Calculations on GaNbO4 (P1) (P1 order with 62% unlike pairs) with MACE-MPA-0 (machine-learned potential) yield a mean atomic volume of 13 Å3/atom. As measured, GaNbO4 (C2) has a volume of 12.59 Å³/atom (diffraction).